Ba3SiS5 (Pnma): calculated and measured properties

Density
- calculated, r2SCAN+rVV10: 4.12 g/cm³
- calculated, r²SCAN: 4.04 g/cm³
- experiment: 4.04 g/cm³ (X-ray diffraction)

Volume
- calculated, r2SCAN+rVV10: 26.86 Å³/atom
- calculated, r²SCAN: 27.4 Å³/atom
- experiment: 27.44 Å³/atom (diffraction)